First-principles data

Q: What does HSE06 give for HfZrTa2O9 (#12)?
A: The calculated least direct gap is 4.67 eV, the density is 7.00 g/cm³ and the energy above competing phases is 38 meV/atom.

Q: What does HSE06 give for YbVO4 (I41/amd)?
A: The calculated band gap is 4.49 eV.
In experiments on it, the optical gap is 3.79 eV (at an unstated temperature, by optical absorption, on a single crystal).